Simulation summary

cubic ZnS, -1.6% uniaxial strain along [111] by GGA-PBEsol → atomic volume 19.0 Å3/atom; vs experimental value: unstrained ZnS (F-43m): volume 19.78 Å³/atom (diffraction)
CuAgIrRu (space group P3m1) by PET-MAD-S 1.6 (machine-learned potential) → atomic volume 14.2 Å3/atom
AuGaO2 (space group R-3m) by PET-OMAD-S (machine-learned potential) → atomic volume 11.9 Å3/atom
SiGe (space group Pmma) by PET-OMat-S (machine-learned potential) → atomic volume 21.9 Å3/atom
CsCl-type AlRh, at 3 GPa by GGA-PBEsol → atomic volume 12.9 Å3/atom
ZnSe, +2% biaxial strain in the (110) plane by GGA-PBEsol → atomic volume 22.9 Å3/atom; vs experimental value: unstrained ZnSe (F-43m): volume 22.55 Å³/atom (diffraction)
rock-salt PbSe by GGA-PBEsol → atomic volume 28.3 Å3/atom; vs experimental value: volume 28.45 Å³/atom (120 K, diffraction)
Ta2HfC3 (space group P-3m1) by PET-OMat-S (machine-learned potential) → atomic volume 11.6 Å3/atom
4H-Ge (space group P6_3/mmc) by GFN1-xTB (tight binding) → atomic volume 24.4 Å3/atom; vs experimental value: Ge (Fd-3m): volume 22.63 Å³/atom (298 K, diffraction)
LiNO3 (space group R-3c) by LAK → atomic volume 9.3 Å3/atom
In3Pd2 (space group P-3m1) by GGA-PBE → atomic volume 20.7 Å3/atom
Li8TeO3 (space group Pm-3m) by GGA-PBE → atomic volume 12.0 Å3/atom
TiO (space group P6_3/mmc) by r²SCAN → atomic volume 9.6 Å3/atom; vs experimental value: TiO (Fm-3m): volume 9.89 Å³/atom (diffraction)
K2MgZnF6 (space group Fm-3m) by GGA-PBEsol → atomic volume 13.0 Å3/atom
ZnSiN2 (space group R-3m), -2% biaxial strain in the (11-20) plane by GGA-PBEsol → atomic volume 8.3 Å3/atom
K2IBr (space group P4/mmm) by GGA-PBE → atomic volume 42.2 Å3/atom